Calculated properties

Crystal  Symmetry  System  Theory  Remark  Result  experiment
ErBiW2O9  Pnma, No. 62  on the r2SCAN structure  r2SCANh  4f levels left out  computed min. direct gap 4.23 eV  -
Heusler Ni2MnSn  Fm-3m  -  LDA  -  cell length a 5.886 angstrom  a = 6.048 Å (L2_1 (Heusler))
NdVO4  I41/amd  -  r2SCAN+rVV10  the highest of several in any direction  zone-centre longitudinal optic mode frequency 961 1/cm  -
hauerite (manganese disulfide)  Pa-3, No. 205  -  r2SCANh  -  spin magnetic moment of Mn 4.39 μB  ordered moment = 5 μB (for Mn, 4.2 K)
lithium hydride  Fm-3m, No. 225  -  HSE06+D3  -  elastic stiffness c33 115 GPa; elastic stiffness c44 57.4 GPa; elastic stiffness c66 57.4 GPa  C44 = 47.2 GPa (0 K, adiabatic, 7Li isotope)
cubic perovskite barium tin oxide  -  -  r²SCAN  -  E_form -2.46 eV per atom  -
BaMn2Sb2  I4/mmm, No. 139  -  HSEsol  -  θD 213 K  Debye temperature = 202 K (tetragonal ThCr2Si2-type, calorimetric, heat capacity)
sodium sulphite  P-3, No. 147  -  r2SCANh  -  E_form -1.82 eV per atom  formation enthalpy = -260.6 kcal/mol (hexagonal)
iridium(IV) sulfide  Pnma, No. 62  -  LAK  -  cell length a 20.162 angstrom; length of lattice vector b 3.610 angstrom; c lattice constant 5.724 angstrom  a = 19.791, b = 3.567, c = 5.624 Å (diffraction, on the paper's own axes)
CsCl-type TmCd  Pm-3m  -  BLYP  -  cell length a 3.748 angstrom  a = 3.645 Å (diffraction)
Ba3Sr2Ti5O15  C2/m  -  HSE06+D3  -  cell length a 16.581 angstrom; length of lattice vector b 5.532 angstrom; c lattice constant 6.775 angstrom; lattice angle β 105.80 deg  -
tolbachite (cupric chloride)  -  -  r²SCAN  -  volume 22.8 Å³/atom  volume = 21.92 Å³/atom (diffraction)
YAG (yttrium aluminum garnet)  -  -  revPBE  -  elastic stiffness c33 285 GPa; elastic stiffness c44 102 GPa; elastic stiffness c66 102 GPa  C44 = 115 GPa (ultrasonic velocities)
Cs2HgSn3S8  P2_12_12_1, No. 19  on the r2SCAN+rVV10 structure  LAK  -  computed min. direct gap 2.30 eV  band gap = 2.72 eV (orthorhombic)
Magnéli phase V5O9  P-1  -  vdW-DF2  -  E_form -2.68 eV per atom  formation enthalpy = -3393 kJ/mol, or -2.512 eV/atom (powder, 298.15 K, combustion calorimetry)
cubic perovskite TlMnCl3  Pm-3m  -  HSEsol  -  volume 24.4 Å³/atom  -
wulfenite (PbMoO4)  I41/a  on the r2SCAN structure  HISS  -  computed VBM–CBM gap 4.20 eV  -
strontium nitrate  Pa-3, No. 205  -  MS2  -  cell length a 7.794 angstrom  a = 7.83 Å (G2_1 type, cubic)
chalcopyrite cadmium silicon arsenide  -  on the r2SCAN structure  G₀W₀@HSE06  -  computed VBM–CBM gap 1.66 eV  band gap = 1.55 eV (chalcopyrite, at Γ)
Ba2TiGe2O8  Cmm2  -  HSE06+D3  -  optical permittivity ε_opt 3.14  -
dinickel silicide  Pnma, No. 62  -  BEEF-vdW  -  G (polycrystalline average) 61.0 GPa; effective isotropic Young modulus Y 165 GPa; isotropic transverse contraction ratio 0.352; elastic stiffness c11 207 GPa; elastic stiffness c12 144 GPa; elastic stiffness c13 139 GPa  Young's modulus = 160.88 GPa
tungsten telluride  Pmn2_1, No. 31  -  r²SCAN  -  magnetic moment per atom 0.00 μB per atom  -
rutile SnO2  P42/mnm  on the r2SCAN structure  CAM-B3LYP  -  computed min. direct gap 5.94 eV  band gap = 3.5 eV (rutile)
Cu3Mg(OH)6Cl2  P-3m1  -  revPBE  in its own antiferromagnetic order  magnetic moment per atom 0.00 μB per atom  -